First-principles data

compound, space group, lab value, method, remark, result
MnIrSn, F-43m, volume = 19.69 Å³/atom (diffraction), r²SCAN+rVV10, -, volume 19.0 Å³/atom
clinopyroxene CaMgSi2O6, -, "refractive index = 1.695 (powder, white light), size of the birefringence = 0.03 (diopside, at 589 nm)", HSE06+D3, "of the electrons alone, at long wavelengths", refractive index 1.67; birefringence 0.0337
zircon-type YbVO4, -, "a = 7.043, c = 6.247 Å (powder)", vdW-DF-cx, -, lattice constant a 7.063 Å; lattice constant c 6.228 Å
TlCl, Pm-3m, bulk modulus = 23.6 GPa, PBEsol, -, bulk modulus 30 GPa
rock salt HfN, -, "C44 = 150 GPa (295 K, neutron scattering)", vdW-DF2, -, elastic constant C33 497 GPa; elastic constant C44 96.8 GPa; elastic constant C66 96.8 GPa
rutile IrO2, -, formation enthalpy = -241.5 kJ/mol (298 K), rVV10, -, energy of formation -1.01 eV/atom
AlB2-type CrB2, P6/mmm, bulk modulus = 228 GPa, PBEsol, -, bulk modulus 276 GPa
Ti2GaN MAX phase, -, bulk modulus = 189 GPa (anvil cell compression), AM05, -, bulk modulus 172 GPa
NbRh3, Pm-3m, volume = 14.34 Å³/atom (diffraction), PBE, -, volume 14.7 Å³/atom
FeV2O4, Fd-3m, "ordered moment = 0.85 μB (spinel, for V)", AM05, -, spin moment of Fe 2.99 μB; spin moment of V 1.38 μB
CaB6, Pm-3m, Young's modulus = 451 GPa (298 K), revTPSS, -, isotropic shear modulus 86.0 GPa; isotropic Young's modulus 217 GPa; isotropic Poisson's ratio 0.261; elastic constant C11 441 GPa; elastic constant C12 6.0 GPa; elastic constant C13 6.0 GPa
WCl4, C2/m, -, rev-vdW-DF2, -, net moment 0.00 μB/atom
alpha-USi2, -, formation enthalpy = -131 kJ/mol (direct-reaction calorimetry), r²SCAN+rVV10, -, energy of formation -0.40 eV/atom
AlB2-type TiB2, P6/mmm, "bulk modulus = 256 GPa (hexagonal, from single-crystal elastic constants)", LDA, -, bulk modulus 280 GPa
MnPd, Pm-3m, -, MS2, -, energy of formation -0.46 eV/atom
Li2GeO3, Cmc21, -, r²SCANh, the highest polar mode's, TO phonon at Γ 825 cm⁻¹